Simulation summary

Li3N-type Na3N by RPBE+D3 (remark: doubtful) → density of states within about 0.2 eV of the Fermi level 0.106 states/eV per atom
HgSnSeTe (R3m) by PBEsol+D3 → mean Fermi velocity 2.632 10⁵ m/s
ordered Mg0.4Zn0.6O (R3m), F_{O} (site 4 of 5), on 1 of 15 sublattice sites by DFT-PBE → substitution energy 0.03 eV
gamma-TiCu (P4/nmm), (100) surface, 9.2 Å film by DFT-PBEsol → surface energy 2.27 J/m2
CuSi2N3 (Cmc2_1), (110) facet, film thickness 14.2 Å by DFT-HSE06 → ionization energy 5.51 eV
AlB2-type NbB2 (P6/mmm), Ti_{Nb}, on 1 of 8 sublattice sites by AM05 → density of states within about 0.4 eV of the Fermi level 0.310 states/eV per atom
rutile IrO2 by DFT-r2SCAN → lattice constant a 4.506 Å, lattice constant c 3.179 Å; vs measured: a = 4.49, c = 3.14 Å (rutile)
ordered W0.5Mo0.5N (P3m1), (11-20) facet, film thickness 5.8 Å by DFT (LDA) → work function 4.43 eV
W3TaS8 (Pmm2), v_{W}⁰ (site 2 of 3), 24-atom host supercell, chemical potentials taken from the elemental phases by PET-MAD-S 1.6 (machine-learned potential) (remark: doubtful: it includes the strain energy of another functional's geometry) → defect formation energy 5.59 eV
Ga4In2P3As3 (P1) by DFT-r2SCAN → calculated widest gap near the Fermi level 1.080 eV, calculated gap between filled and empty levels 1.080 eV
TiO2 (Pnma), (001) facet, film thickness 9.1 Å by DFT-PBE → calculated band gap 2.48 eV; vs measured: bulk TiO2 (anatase, I41/amd): band gap = 3.18 eV
Ga3CdPt2 (Pn-3m) by PET-OMAD-S (machine-learned potential) → shear modulus (Hill average) 16.34 GPa, Young's modulus (Hill average) 46.80 GPa, highest zone-centre vibration of the computed cell 209.6 cm⁻¹, energy of mixing from PtCd2 and PtGa2 in the Fm-3m structure 51.31 meV/atom, Poisson's ratio (Hill average) 0.432, longitudinal speed of sound in a polycrystal 3.578 km/s
W6Ta (Fmmm), (010) facet, film thickness 4.5 Å by DFT-PBEsol (remark: doubtful) → density of states within about 0.2 eV of the Fermi level 1.051 states/eV per atom
ordered W0.5Mo0.5Se2 (Pm), 2D sheet, 2 layers thick by HSE06@PBE (remark: doubtful) → ionization energy 5.18 eV
corundum V2O3 (R-3c), (0001) facet, film thickness 4.7 Å by DFT-HSE06 → largest spin moment on one atom 1.479 μB
wurtzite CdTe, (11-20) facet, film thickness 9.2 Å by DFT-PBEsol → calculated smallest direct gap 1.672 eV; vs measured: CdTe (P63mc): band gap = 1.47 eV (film, UV-Vis absorption)
Al3B5N8 (Cm), neutral N vacancy (site 7 of 8), 32-atom cell by r²SCAN+D4 (remark: doubtful) → net spin moment of the cell 0.195 μB, largest spin moment on one atom 0.057 μB
magnesite (MgCO3) (R-3c) by HSE06@PBE → calculated widest gap near the Fermi level 7.092 eV, calculated gap between filled and empty levels 7.092 eV
Cu3Al2 (C2/m), (001) surface, 15.5 Å film by DFT-r2SCAN (remark: doubtful: it includes the strain energy of another functional's geometry) → surface energy 1.57 J/m2
AlLi (I4_1/amd), Au_{Li}, (001)-oriented, in-plane biaxial strain of -0.75%, 1 of 16 sites doped by DFT-r2SCAN (remark: doubtful: it includes the strain energy of another functional's geometry) → substitution energy -0.25 eV
Hf3CN2 (P-3m1), Zr_{Hf} (next to 6 N), +0.8% (0001) biaxial strain ({111} of the parent cubic lattice), 16.7% Zr-doped by DFT-PBEsol → density of states within about 0.4 eV of the Fermi level 0.270 states/eV per atom
B1 CdO by vdW-DF-C09 → density of states within about 0.4 eV of the Fermi level 0.053 states/eV per atom
LiC (Immm), (010) facet, film thickness 21.7 Å by HSE06@PBE → electron affinity 3.19 eV
IrPtSi2 (Pmn2_1), (100) facet, film thickness 5.3 Å by revPBE → density of states within about 0.4 eV of the Fermi level 0.423 states/eV per atom